Simulation summary

Formula; Symmetry; System; Functional; Remark; Result; observed
Pb2HfSnO6; P4/mmm; -; DFT-PBE; -; calculated minimum vertical band gap 2.399 eV; -
rhombohedral In₄AlAsSb₄; R3̄m; -; DFT (LDA); -; formation energy -0.02 eV/atom; -
β-magnesium arsenide; -; -; PBEsol+SOC; -; calculated minimum vertical band gap 0.884 eV; Mg3As2 (cubic, Ia-3): band gap = 2.6 eV
orthorhombic Fe₃Co₅; Pmm2; under uniaxial strain of +1.5% in the [001] direction; MACE-MPA-0 (machine-learned potential); -; volume 11.6 Å³ per atom; -
SiGe; Ama2; -; DFT-PBEsol; -; volume 21.3 Å³ per atom; -
cubic Cd₃ZnS₄; P4̄3m; -; HSE06@PBE; -; calculated band gap 2.15 eV; -
trigonal NbWSe₃Te; P3m1; (0001)-plane biaxial strain: -1%; rev-vdW-DF2; -; calculated band gap 0.00 eV; -
Sn2WO5; C2/m; -; PET-MAD-S 1.6 (machine-learned potential); -; "G_H 17.53 GPa; polycrystalline Young's modulus (Hill) 44.92 GPa; VRH Poisson's ratio 0.281; polycrystalline longitudinal elastic wave velocity v_l 3.040 km/s; v_t (polycrystal) 1.677 km/s; Debye temperature from elastic wave velocities 217.7 K"; -
orthorhombic NbVN₂; Imm2; -; MACE-MPA-0 (machine-learned potential); -; volume 10.0 Å³ per atom; -
ReMoS2Se2; Pm; -; optB86b-vdW; -; density of states within about 0.4 eV of the Fermi energy 0.390 states/eV per atom; -
orthorhombic Zr₃TiSe₈; Pmm2; -; PBE+D3(BJ); -; formation energy -1.13 eV/atom; -
monoclinic InGaO₃; Cm; under uniaxial strain of -1.5% in the [010] direction; DFT-PBEsol; -; "maximum first-shell bond length around gallium 2.109 Å; mean transverse strain ε_trans 0.399 %"; -
monoclinic Ga₄TeSe₂S; Cm; ε_biax = +2.4% in the (001) plane, all other strains zero; DFT (LDA); doubtful: the gap is so narrow that the bands may be inverted; m_e* 0.17 m_0; -
orthorhombic TaNb₃C₄; Imm2; -; revPBE; -; formation energy -0.23 eV/atom; -
cubic Fe₄Co₃Pd; Im3̄m; uniaxial ε_[111] = +3%, ε_⊥ = 0; DFT (LDA); -; "density of states within about 0.2 eV of the Fermi energy 1.206 states/eV per atom; electron spin polarization in an energy window around E_F -75.12 %; highest spin magnetic moment among all atomic sites 2.660 μB; E_strained − E_unstrained 11.69 meV atom⁻¹; applied uniaxial stress (σ > 0 for tension) 10.87 GPa"; -
monoclinic GaAlAs₂; Cm; under uniaxial strain of +1.6% in the [100] direction; DFT (LDA); -; m_h* (harmonic average over directions) 0.133 m_0; -
tetragonal EuRu₂GaAs; I4mm; -; MACE-MPA-0 (machine-learned potential); -; volume 19.0 Å³ per atom; -
trigonal AlBP₂; P3m1; (0001)-plane biaxial strain: -1%; SCAN; -; m_h* (harmonic average over directions) 0.435 m_0; -
monoclinic In₂GaP₃; Cm; -; GLLB-SC; -; m_e* 0.12 m_0; -
orthorhombic CdHgPBr; Pmm2; under uniaxial strain of +1.5% in the [010] direction; DFT-PBEsol; -; softest optical mode frequency at q = 0 (negative if unstable) 51.77 cm⁻¹; -
γ-Ge3N4; Fd-3m; -; SevenNet-l3i5+D3(BJ) (machine-learned potential); -; volume 10.1 Å³ per atom; -
monoclinic GeSiN₂O; P2₁; (100)-plane biaxial strain: -1.5%; DFT-PBE; -; volume 12.9 Å³ per atom; -
WMo3; Cmmm; -1.5% uniaxial strain along [010]; PET-OMAD-S (machine-learned potential); -; volume 15.4 Å³ per atom; -
2H-silver; -; (112̄0)-plane biaxial strain: -1.5%; DFT (r2SCAN); -; volume 17.1 Å³ per atom; unstrained Ag (P63/mmc): volume = 17.81 Å³/atom (diffraction)